DFT results

When AlAsO3 (R-3) is calculated with G0W0 from r2SCAN, with spin-orbit coupling where it matters, at 300 K, the p-type DOS effective mass m_d* at the G₀W₀ level is 1.23 m₀.
We ran r2SCAN+rVV10 on CsPrMnTe3 (Cmcm) and found that its volume per atom is 38.0 Å³/atom.
We ran r2SCAN+rVV10, at 300 K with vibrations on rock-salt PbSe (Fm-3m) and found that its equilibrium volume at room temperature (r2SCAN + phonons) is 29.48 Å³/atom. Experiment gives it a volume of 28.67 Å³/atom (298 K, diffraction).
When ZnAlAsS (Pmm2) (temperature: 300) is calculated with r2SCAN, the r2SCAN Boltzmann-transport lattice thermal conductivity κ_l along the best-conducting direction at room temperature is 19.76 W/(m·K), the isotope-pure κ_ph at room temperature, averaged over directions (BTE, r2SCAN) is 15.74 W/(m·K), the four-phonon (4ph) share of scattering among the phonons responsible for heat transport at room temperature from the Peierls–Boltzmann equation in r2SCAN is 12.0 %, the cutoff MFP giving half of the total lattice thermal conductivity at room temperature by the BTE with the r2SCAN meta-GGA is 136.3 nm, the r2SCAN phonon thermal conductivity in the a direction at room temperature from Boltzmann transport theory is 19.76 W/(m·K) and the lattice contribution to the thermal conductivity along b at room temperature (Boltzmann transport, r2SCAN meta-GGA) is 14.39 W/(m·K).